[r²SCAN+U] MgFeO2 [Pmmn]: volume = 9.8 Å³/atom
[r2SCAN] TiFeCo(0 0 1) [No. 74]: γ_surf = 2.64 J/m2
[r²SCAN+rVV10] Rb4Zr5O12(0001) [No. 148]: ionization potential (IP) = 3.97 eV
[r2SCAN] Ag3TaTe4 [No. 6]: calculated band gap = 0.00 eV
[a hybrid's calculation of manganese's light (HSE06 ΔSCF on r²SCAN+U's structure, scaled to measurement)] Tl2Zn3F8 [No. 12]: Mn²⁺ emission energy = 2.06 eV
[r²SCAN+rVV10] AlTe [No. 14]: heat of formation = -0.36 eV atom⁻¹
[r²SCAN+D4] Bi2O2Se [No. 139]: magnetic moment = 0.00 μB/atom
[r²SCAN+rVV10] Sr2Mg2CuAs3(20-23) [No. 194] (remark: may be polar): γ_surf = 0.98 J/m2